First-principles data

monoclinic Cu2SiS3 (Cc), B substituting for Si, 1 in 6 by DFT-r2SCAN -> lattice constant a 6.271 Å, lattice constant b 11.04 Å, lattice constant c 6.227 Å, mean distance from the doped site to its 4 nearest neighbours 1.972 Å, change in volume per atom -2.126 %
Ru3NiAl4 (I4/mmm, tetragonal), substitutional platinum on the nickel site, site fraction 1/4 by DFT-PBEsol -> lattice constant a 4.177 Å, lattice constant c 11.88 Å, mean distance from the doped site to its 8 nearest neighbours 2.608 Å, change in volume per atom 0.960 %
VFeGa (I4mm, tetragonal) by DFT-r2SCAN -> lattice constant a 2.848 Å, lattice constant c 9.058 Å, density 7.979 g/cm³, mean distance to the nearest neighbour 2.441 Å, shortest distance between two atoms 2.401 Å
NbPt2 (Immm, orthorhombic), substitutional chromium on the niobium site, site fraction 1/9 by DFT-r2SCAN -> lattice constant a 2.811 Å, lattice constant b 3.942 Å, lattice constant c 8.508 Å, mean distance from the doped site to its 12 nearest neighbours 2.798 Å, change in volume per atom -0.699 %
Zr2Br3Cl3 (P-62m), S substituting for Cl, 1 in 9 by r2SCAN+D3(BJ) (remark: doubtful: the cells may differ in a second way, such as a distortion that only some of them made, so their differences needn't come from the stated change) -> lattice constant a 6.622 Å, lattice constant c 6.153 Å, mean distance from the doped site to its 2 nearest neighbours 2.429 Å, change in volume per atom -0.454 %
Fe5RhPt2 (I4/mmm), Mn substituting for Rh, 1 in 4 by DFT-PBEsol -> lattice constant a 5.248 Å, lattice constant c 7.365 Å, mean distance from the doped site to its 12 nearest neighbours 2.626 Å, change in volume per atom -0.200 %
ZnIn2Se4 (Cm, monoclinic) by rev-vdW-DF2 -> lattice constant a 7.054 Å, lattice constant b 4.073 Å, lattice constant c 13.24 Å, density 5.421 g/cm³, mean distance to the nearest neighbour 2.587 Å, mean distance from Se to its 3 nearest neighbours 2.637 Å; vs lab value: ZnIn2Se4 (defect chalcopyrite, I-4): density 5.44 g/cm³
Sc2InN3 (Cmcm, orthorhombic), substitutional tin on the indium site, doped with 25% tin by DFT-r2SCAN -> lattice constant a 4.562 Å, lattice constant b 13.60 Å, lattice constant c 4.550 Å, mean distance from the doped site to its 6 nearest neighbours 2.238 Å, change in volume per atom -0.421 %
MoOCl4 (I4) by r2SCAN+D3(BJ) -> lattice constant a 8.330 Å, lattice constant c 4.035 Å
ScZrTi2P2 (I4mm, tetragonal) by DFT-r2SCAN -> lattice constant a 3.707 Å, lattice constant c 14.42 Å
BaMg2Ga6 (Immm), Sr substituting for Ba, 1 in 4 by DFT-r2SCAN -> lattice constant a 4.312 Å, lattice constant b 7.533 Å, lattice constant c 12.03 Å, mean distance from the doped site to its 12 nearest neighbours 3.422 Å, change in volume per atom -1.411 %
Ru3Co4Ag (P1) by DFT-PBEsol -> lattice constant a 2.647 Å, lattice constant b 5.006 Å, lattice constant c 7.861 Å, density 10.87 g/cm³, mean distance to the nearest neighbour 2.472 Å, mean distance from Ag to its 12 nearest neighbours 2.681 Å
YScGa2N4 (P2/m, monoclinic) by DFT-r2SCAN -> lattice constant a 5.367 Å, lattice constant b 3.201 Å, lattice constant c 5.543 Å
MoPt3Pd3, slab cut parallel to the (0001) plane, ~9 Å thick, indexed on the ordered crystal's axes by DFT-PBEsol -> lattice constant a 7.295 Å, mean distance to the nearest neighbour 2.678 Å, height between the outermost atoms 6.839 Å
D019 Fe3Ge (P6_3/mmc, hexagonal), substitutional chromium on the iron site, site fraction 1/18 by DFT-PBEsol -> lattice constant a 5.059 Å, lattice constant c 4.137 Å, mean distance from the doped site to its 12 nearest neighbours 2.531 Å, change in volume per atom 0.022 %
Cs2HgF4 (I4/mmm, tetragonal) by DFT-HSE06 -> lattice constant a 4.689 Å, lattice constant c 14.57 Å, density 5.623 g/cm³, mean distance to the nearest neighbour 2.474 Å, shortest distance between two atoms 2.245 Å; vs lab value: a = 4.625 Å (single crystal, single-crystal diffraction)
L12 Ag3In by DFT-r2SCAN -> lattice constant a 4.186 Å; vs lab value: a = 4.144 Å (diffraction)
Hf3Ti4N7 (R3m, rhombohedral), substitutional oxygen on the nitrogen site (site 1 of 7), doped with 14.3% oxygen by DFT-r2SCAN -> lattice constant a 3.085 Å, lattice constant c 53.25 Å, mean distance from the doped site to its 6 nearest neighbours 2.263 Å, change in volume per atom 0.209 %
Cu2ZrS3, sheet by DFT-r2SCAN -> lattice constant a 3.657 Å, lattice constant b 10.98 Å, height between the outermost atoms 3.154 Å
GeSb2Te4 (Cm, monoclinic) by rev-vdW-DF2 -> lattice constant a 7.366 Å, lattice constant b 4.248 Å, lattice constant c 14.41 Å, density 6.178 g/cm³, mean distance to the nearest neighbour 2.987 Å, mean distance from Sb to its 6 nearest neighbours 3.096 Å; vs lab value: GeSb2Te4 (stable, layered, R-3m): density 6.467 g/cm³ (calculated from lattice parameters)
ordered In0.25Ga0.375Al0.375P (Pm, monoclinic) by DFT-r2SCAN -> lattice constant a 6.830 Å, lattice constant b 3.938 Å, lattice constant c 13.07 Å
SbGaSe2Te, Br substituting for Se (2-fold site) in a sheet, 1 in 8 by DFT-PBEsol -> lattice constant a 3.956 Å, lattice constant b 6.960 Å, height between the outermost atoms 6.703 Å, mean distance from the doped site to its 2 nearest neighbours 2.761 Å, change in area per atom 1.258 %
ordered Sc2CS0.5Se0.5 (Amm2, orthorhombic) by DFT-r2SCAN -> lattice constant a 12.11 Å, lattice constant b 3.477 Å, lattice constant c 6.023 Å, density 4.123 g/cm³, mean distance to the nearest neighbour 2.435 Å, mean distance from Se to its 6 nearest neighbours 2.747 Å
TaNbO5 (P2/m, monoclinic), substitutional chlorine on the oxygen site (site 4 of 6), site fraction 1/20 by DFT-r2SCAN -> lattice constant a 6.410 Å, lattice constant b 3.782 Å, lattice constant c 7.416 Å, mean distance from the doped site to its 3 nearest neighbours 2.576 Å, change in volume per atom 4.246 %